Simulation summary

Q: What does PET-MAD-S 1.6 (machine-learned potential) give for wolframite-type indium vanadate?
A: The volume is 11.0 Å³ per atom.
Experiment gives InVO4 (Cmcm) a volume of 13.53 Å³/atom (diffraction).

Task: estimate the DFT (PBE) result for Bi₂ZnO₆ (space group P4₂/mnm) ((001) plane strained biaxially by +1%).
Answer: lattice constant a 4.989 Å, lattice constant c 9.857 Å, density 7.843 g/cm³, mean distance to the nearest neighbour 2.125 Å, shortest distance from O to its first shell of neighbours 2.112 Å and longest distance from O to its first shell of neighbours 2.173 Å
As measured, unstrained Bi2ZnO6 (trirutile, P42/mnm) has a = 4.841, c = 9.751 Å (X-ray diffraction).

Q: What does r2SCAN meta-GGA give for CuCrVO4 (space group Imma)?
A: The largest spin moment on one atom is 3.580 μB.

Q: What does DFT (PBEsol) give for a sheet of HfSe2?
A: The lowest optical phonon at the zone centre (negative if imaginary) is 97.03 cm⁻¹.

Q: What does DFT (PBEsol) give for SnIn (space group P6₃/mmc)?
A: The elastic Debye temperature is 124.9 K.

Q: What does revTPSS give for Ga₂Ca (space group P6₃/mmc)?
A: The computed band gap is 0.00 eV.

Task: estimate the SevenNet-l3i5+D3(BJ) (machine-learned potential) result for Al₃NP₂ (space group P3m1) ((0001) plane strained biaxially by -3%) (remark: without LO-TO splitting).
Answer: highest zone-center phonon frequency 626 cm⁻¹

Q: What does DFT-LDA give for NbTaN₂ (space group Pmm2) (P = 15 GPa)?
A: The computed band gap is 0.00 eV.

Q: What does PET-MAD-S 1.6 (machine-learned potential) give for ZnSiN₂ (zinc silicon nitride) (space group P3m1) (uniaxial [0001] strain of +1%)?
A: The energy relative to the unstrained cell is 1.259 meV/atom and the uniaxial stress, positive in tension is 3.752 GPa.

Q: What does PW91 give for GaN (gallium(III) nitride) (remark: without LO-TO splitting)?
A: The highest zone-center phonon frequency is 656 cm⁻¹.
In experiments on it, the highest zone-centre phonon is 692 cm⁻¹ (300 K, inelastic x-ray scattering).

Task: estimate the PET-OMAD-S (machine-learned potential) result for NiCoGeSi (space group Pmc2₁).
Answer: volume 12.2 Å³ per atom

Q: What does rigid-ion Morse (force field) give for akimotoite (magnesium metasilicate) (space group R3̄)?
A: The elastic constant C44 is 64.19 GPa.
In the lab, it shows a C44 of 104 GPa (single crystal, Brillouin spectroscopy at room conditions).

Task: estimate the DFT (PBE) result for WHfCN (space group R3m) (P = 10 GPa).
Answer: volume 10.9 Å³ per atom

Q: What does DFT (PBE) give for rutile zinc difluoride (space group P4₂/mnm) ((001) plane strained biaxially by +1.6%)?
A: The mean electron effective mass is 0.44 electron masses.

Q: What does DFT (PBEsol) give for MoNaO₂ (space group R3̄m) ((112̄0) plane strained biaxially by +0.75%)?
A: The density of states within about 0.2 eV of the Fermi level is 0.263 states/eV per atom, the mean Fermi velocity is 6.309 10⁵ m/s, the energy relative to the unstrained cell is 1.029 meV/atom and the mean in-plane stress, positive in tension is 2.482 GPa.

Task: estimate the DFT (PBEsol) result for Al₅C₃N (space group P6₃mc).
Answer: mean electron effective mass 0.34 electron masses

Task: estimate the DFT (PBEsol) result for V2Fe3CoGa2 (space group R3m).
Answer: density 8.601 g/cm³, mean distance to the nearest neighbour 2.437 Å, lattice constant a 3.998 Å, lattice constant c 19.57 Å and mean distance from the Fe site to its first shell of neighbours 2.522 Å

Task: estimate the DFT (PBE) result for Al₂Sc₅N₇ (space group R3̄m) (uniaxial [0001] strain of +1%).
Answer: hole mass (harmonic mean over directions) 0.418 m_e, energy relative to the unstrained cell 1.353 meV/atom and uniaxial stress, positive in tension 4.276 GPa

Q: What does DFT (PBE) give for hexagonal GST-225?
A: The computed band gap is 0.00 eV.
In experiments on it, the optical gap is 0.5 eV (hexagonal).

Task: estimate the HSE06@PBE result for ZrSi3O8 (space group Fmm2) (+3% biaxial strain in the (100) plane).
Answer: computed smallest direct gap 6.167 eV

Q: What does DFT (PBEsol) give for Ga₃In₂N₅ (space group R3m) (remark: without LO-TO splitting)?
A: The highest zone-center phonon frequency is 697 cm⁻¹.

Task: estimate the DFT (PBEsol) result for Li2HfO3 (space group C2/m) (+2% biaxial strain in the (001) plane).
Answer: computed band gap 3.98 eV

Task: estimate the MS2 result for VTaS₈ (space group P422) (remark: doubtful: it includes the strain energy of another functional's geometry).
Answer: formation energy -0.53 eV per atom

Q: What does DFT (PBE) give for alpha-cadmium(II) sulfate (space group Pmn2₁) ((001) plane strained biaxially by +3%)?
A: The lowest optical phonon at the zone centre (negative if imaginary) is 61.30 cm⁻¹.